Computed values

We ran SevenNet-0 (machine-learned potential) on orthorhombic Hf₂Ti₂NbN₅ [Imm2, #44] (remark: without LO-TO splitting) and found that its highest zone-center phonon frequency is 526 cm-1.
When trigonal Ni₂AuIn₂ [P3m1, #156] is calculated with MACE-MPA-0 (machine-learned potential) (remark: without LO-TO splitting), the highest zone-center phonon frequency is 204 cm-1.
When tetragonal Mn₂CoNi [P4/mmm, #123] is calculated with PET-OMat-S (machine-learned potential) (remark: without LO-TO splitting), the highest zone-center phonon frequency is 264 cm-1.
We ran r²SCAN on tetragonal YSc₂N₃ [I4/mmm, #139] (remark: without LO-TO splitting) and found that its highest zone-center phonon frequency is 604 cm-1.
We ran PET-OMAD-S (machine-learned potential) on orthorhombic ordered Cd₀.₈Zn₀.₂S₀.₄Se₀.₆ [Imm2, #44] (remark: without LO-TO splitting) and found that its highest zone-center phonon frequency is 301 cm-1.
We ran MEAM (force field) on trigonal CoCu₂ [P3̄m1, #164] (remark: without LO-TO splitting) and found that its highest zone-center phonon frequency is 217 cm-1.
We ran PET-OMAD-S (machine-learned potential) on AgInTe2 [R3m] (remark: without LO-TO splitting) and found that its highest zone-center phonon frequency is 186 cm-1. Experimentally, AgInTe2 (I-42d) has a highest zone-centre phonon of 168 cm⁻¹ (far-infrared reflectivity).
We ran PET-OMAD-S (machine-learned potential) on β-Sn3N4 [P63/m] (remark: without LO-TO splitting) and found that its highest zone-center phonon frequency is 755 cm-1.
When hexagonal Y₂ScAlO₆ [P6̄m2, #187] is calculated with MACE-MPA-0 (machine-learned potential) (remark: without LO-TO splitting), the highest zone-center phonon frequency is 812 cm-1.
When rhombohedral NbSiC₂ [R3m, #160] is calculated with SevenNet-l3i5 (machine-learned potential) (remark: without LO-TO splitting), the highest zone-center phonon frequency is 728 cm-1.
We ran PBE on orthorhombic ordered In₀.₆Al₀.₄As₀.₄Sb₀.₆ [Imm2, #44] (remark: without LO-TO splitting) and found that its highest zone-center phonon frequency is 316 cm-1.
We ran PBEsol on tetragonal ordered In₀.₈Al₀.₂P₀.₈Sb₀.₂ [I4̄, #82] (remark: without LO-TO splitting) and found that its highest zone-center phonon frequency is 398 cm-1.
We ran MACE-MPA-0 (machine-learned potential) on Ti2PtZn [P4mm] (remark: without LO-TO splitting) and found that its highest zone-center phonon frequency is 271 cm-1.
When monoclinic IrCo₂Ni [P2₁/m, #11] is calculated with PET-OMat-S (machine-learned potential) (remark: without LO-TO splitting), the highest zone-center phonon frequency is 262 cm-1.
When hexagonal Mo₃CrN₄ [P6̄m2, #187] is calculated with PET-OMat-S (machine-learned potential) (remark: without LO-TO splitting), the highest zone-center phonon frequency is 598 cm-1.
When BiSb5Se3Te6 [Cm] is calculated with PET-OMAD-S+D3(BJ) (machine-learned potential) (remark: without LO-TO splitting), the highest zone-center phonon frequency is 172 cm-1.